DFT (r2SCAN) gives InAl5N6 (space group Cm) (+2.4% biaxial strain in the (100) plane) a cell parameter a of 11.47 Å, a cell parameter along the b axis of 3.242 Å, a c-axis lattice parameter of 7.713 Å, a ρ_calc of 4.013 g/cm³, a mean nearest-neighbour (NN) spacing of 1.918 Å and a minimum first-shell distance around In of 2.106 Å.

WC gives GeS (space group Ibam) (remark: doubtful: it includes the strain energy of another functional's geometry) a ΔE relative to the B1 phase of 86.51 meV per atom.

DFT (r2SCAN) predicts that a two-dimensional (2D) nanosheet of ordered W0.5Mo0.5S2 (both in-plane lattice constants changed by +2%) has an electron affinity χ of 4.54 eV.

DFT (PBEsol) predicts that LiNbSO (space group Pm) (remark: doubtful: it includes the strain energy of another functional's geometry) has an energy relative to the Pmm2 ordering of 34.89 meV per atom.

PBE+D3(BJ) gives WSSe (space group P-3m1) (ordered, space group P-3m1, 14% unlike pairs) a mean atomic volume of 18.6 Å³ per atom.

Tersoff (force field) gives hexagonal diamond Si (space group P6_3/mmc) a mean atomic volume of 20.0 Å³ per atom. When Si (Fd-3m) is measured, the volume is 20.02 Å³/atom (300 K, diffraction).

rev-vdW-DF2 gives TiCrBi (space group P-62m) (remark: doubtful) a density of electronic states g(E) within roughly 0.2 eV on either side of the Fermi level of 0.824 states/eV per atom, a spin polarisation in the vicinity of the Fermi level of 35.59 % and a maximum site-projected spin moment of 2.944 μ_B.

r2SCANh predicts that ordered In0.5Ga0.25Al0.25P (space group R3m) (pressure: 2 GPa) has a theoretical min. direct gap of 1.871 eV.

DFT-LDA gives GeBiSbTe4 (space group C2/m) (biaxially strained by -1% in the (010) plane) (remark: doubtful: the average over energy may be far from the value at the Fermi level itself, and can even change the other way) a density of electronic states g(E) within roughly 0.4 eV on either side of the Fermi level of 0.442 states/eV per atom.

PBE0 predicts that ordered Sn0.5Ge0.5Bi2S4 (space group C2/m) has a theoretical min. direct gap of 1.731 eV.

PBE0@PBE gives ordered InSe0.25S0.75 (space group P3m1) a theoretical min. direct gap of 2.044 eV.

DFT (PBE) gives La2YLuO6 (space group P3m1) (biaxially strained by -0.75% in the (0001) plane) (remark: doubtful) a reciprocal of the direction-averaged inverse hole effective mass of 1.270 m_0.

WC predicts that PdAu7 (space group Cmmm) (-1% strain applied along the [100] axis) has a mean atomic volume of 17.0 Å³ per atom.

DFT (PBEsol) gives Mg2Cu (space group Fddd) (-1% strain applied along the [010] axis) a mean atomic volume of 17.5 Å³ per atom. Experiment gives unstrained Mg2Cu (Fddd) a volume of 18.22 Å³/atom (diffraction).

DFT (PBEsol) predicts that NaCaLaBr6 (space group P312) has a ΔE_f of -2.03 eV/atom.

DFT-LDA predicts that a two-dimensional (2D) nanosheet of ordered MoS0.5Se1.5 (both in-plane lattice constants changed by +1.6%) (remark: doubtful) has a reciprocal of the direction-averaged inverse hole effective mass of 4.481 m_0.